First-principles data

Ag2In2SeS3 (space group C2)
functional: r²SCAN
calculated E_g: 0.72 eV

YPtIn4 (space group Cmcm), (150) slab
functional: r²SCAN
work function: 4.04 eV

LaPdCd (space group P-62m)
functional: r²SCAN
width of the hyperbolic energy window: 0.00 eV
chroma C*: 14
lightness L*: 78
CIELAB a*: 3
b*: 14
lowest plasma energy E_p over electric-field directions: 2.94 eV

Cu2Ga2TeSe3 (space group C2)
functional: strained cells' levels (r²SCAN, without spin-orbit coupling)
deformation potential Ξ of the conduction band: 6.6 eV

perovskite CaSnO3
functional: HISS
calculated E_g (HISS): 5.19 eV
calculated difference between the lowest direct and fundamental band gaps (E_dir − E_g) in HISS: 0.02 eV
experiment: band gap = 4.4 eV (powder, diffuse reflectance)

Ti6O (space group P-31m)
functional: r²SCAN
volume: 15.2 A^3/atom
experiment: volume = 15.43 Å³/atom (diffraction)

Cs2P2S6 (space group Immm)
functional: r²SCAN
total magnetic moment per atom: 0.00 μB/atom

SiSe (space group Pmna), (010) slab
functional: r²SCAN
valence band maximum below the vacuum level: 4.87 eV

Sr2Pb3O8 (space group C2/m)
functional: r²SCAN
bulk modulus B_0: 94 GPa

ThTa2O7 (space group C2/m), gap: G0W0, wavelength: 589, thickness: 500
functional: r²SCAN with independent particles and G0W0's gap, at long wavelengths
static refractive index in the independent-particle approximation: 2.114
Δn(ω→0) in the IPA: 0.091

Mg2In2Te5 (space group P-3m1)
functional: r²SCAN+rVV10
total magnetic moment per atom: 0.00 μB/atom

enargite-type Cu3PS4
functional: PBEsol, for one domain at 0 K
abs(d_33): 1.6 pC/N

BaBi2O6 (space group P-31m)
functional: r²SCANh
total magnetic moment per atom: 0.00 μB/atom

Y4S5 (space group I4/m)
functional: r²SCAN+rVV10
E_form: -2.40 eV/atom

LiEr6S8 (space group Fm-3m)
functional: phonons alone in r²SCAN, at 300 K
electron mean free path λ at 300 K (r2SCAN): 10.8 nm

CuGa5Te8 (space group P-42m)
functional: AMSET without the carriers' screening of phonons (r²SCAN's bands fitted to HSE06's, with spin-orbit coupling)
relative contribution of polar optical phonons to hole scattering in the pure crystal at 600 K: 90 %
AMSET peak σS² along the most favorable axis divided by σS² along the least favorable axis at equal p-type doping and 600 K: 392.7
peak thermoelectric power factor (PF) for holes along the most favorable axis calculated with AMSET at 600 K: 45.5 μW/(cm K²)
AMSET electrical conductivity at 600 K for a hole concentration of 10¹⁹ cm⁻³: 51 S/cm
AMSET-calculated mobility at 600 K for a hole concentration of 10¹⁹ cm⁻³: 32 cm2/V·s